First-principles data

According to HSE06 hybrid DFT, Cu2MnI4 in I-42m has a magnetic moment of 0.0 μ_B/atom.
According to PET-OMat-S (machine-learned potential), vacancy-ordered double perovskite Rb2SnBr6 in Fm-3m has a formation energy per atom of -1.4 eV per atom.
According to optB86b-vdW, hexagonal CaCdSi in P63/mmc, #194 has a density of states within about 0.2 eV of the Fermi energy of 0.162 states/eV per atom.
According to SCAN, hexagonal RuSn in P63/mmc, #194 has a density of states within about 0.2 eV of the Fermi energy of 0.643 states/eV per atom and a mean magnitude of the group velocity on the Fermi surface of 5.525 10⁵ m/s.
According to r2SCAN meta-GGA, tetragonal LiMg2AlTe4 in I-42m, #121 (at 1.5 GPa) has a static εr of 7.
According to HSE06 hybrid DFT, orthorhombic ordered PbS0.75Se0.25 in Pmmn, #59 has a computed min. direct gap of 1.823 eV.
At the BLYP+D3(BJ) level, rhombohedral BiAsSe3 in R3m, #160 shows a lowest zone-center optical phonon frequency (negative if imaginary) of 55.16 cm-1.
At the r²SCAN+SOC level, YHfCu4Al2 in P-6m2 shows a density of states within about 0.2 eV of the Fermi energy of 0.314 states/eV per atom.
According to LAK, AuCuGa4 in P4/mmm has a density of states within about 0.2 eV of the Fermi energy of 0.281 states/eV per atom.
At the PBEsol+DMFT level, tetragonal KTiF2BrCl in I4/mmm, #139 shows a maximum dynamically screened moment of a d shell in the paramagnetic state of 0.984 Bohr magnetons and a largest instantaneous d-shell magnetic moment of 1.268 Bohr magnetons.
At the r2SCAN meta-GGA level, InAlGa2S6 in Cm shows a conduction-band effective mass of 0.18 m_e.
According to r²SCAN+SOC, tetragonal HfLu2Au in P4/mmm, #123 has a computed E_gap of 0.0 eV.
According to HSE06 hybrid DFT, rhombohedral ordered Cd0.25Hg0.25Zn0.5S in R3m, #160 has a computed E_gap of 1.7 eV.
According to DFT (PBEsol), triclinic AgHg2I5 in P1, #1 has a formation energy per atom of -0.4 eV per atom.
According to r2SCAN meta-GGA, SiC in Pnnm (remark: without LO-TO splitting) has a top zone-centre optical mode of 912 cm-1. In the lab, SiC (3-layer polytype, F-43m) shows a highest zone-centre phonon of 795 cm⁻¹ (Raman).
At the SevenNet-0 (machine-learned potential) level, rhombohedral W2GaC in R3m, #160 shows an elastic tensor component C44 of 31.19 GPa, a Poisson's ratio νH in the Hill approximation of 0.387, a longitudinal acoustic velocity (polycrystalline average) of 4.334 km/s, a transverse sound velocity vt of the polycrystalline aggregate of 1.858 km/s and an elastic Debye temperature θD of 263.1 K.
According to r2SCAN meta-GGA, tetragonal RbCdAs in P4/nmm, #129 has a formation energy per atom of -0.5 eV per atom.
At the r²SCAN+rVV10 level, tetragonal ZrMoSi6 in P4/mmm, #123 shows a volume per atom of 15 Å³ per atom.
According to MACE-MPA-0+D3(BJ) (machine-learned potential), triclinic AlPSSe3 in P1, #1 has a volume per atom of 25 Å³ per atom.
According to DFT (PBEsol), trigonal Rb3ClBr2 in P-3m1, #164 has a lowest zone-center optical phonon frequency (negative if imaginary) of 47.19 cm-1, a mean high-frequency relative permittivity of 2.529, an isotropically averaged refractive index n(λ → ∞) of 1.590 and a signed birefringence (nε − nω) of -0.001.
According to v2-sregTM, tetragonal Mn2FeAl3 in P4/mmm, #123 has a density of states within about 0.2 eV of the Fermi energy of 0.581 states/eV per atom, a spin polarisation in the vicinity of the Fermi level of -52.80 % and a largest local magnetic moment (spin contribution) of 2.081 Bohr magnetons.
At the DFT (PBEsol) level, tetragonal ordered HgS0.2Se0.8 in I-4, #82 shows a bulk modulus B of 53 GPa.
At the GLLB-SC level, Cd4SeTe3 in Pm (-1% biaxial strain in the (001) plane) shows a computed E_gap of 1.1 eV.
At the DD-r²SCANH level, SnGe3O4 in P1 (+2.25% biaxial strain in the (001) plane, other dimensions held) shows a computed E_gap of 2.9 eV.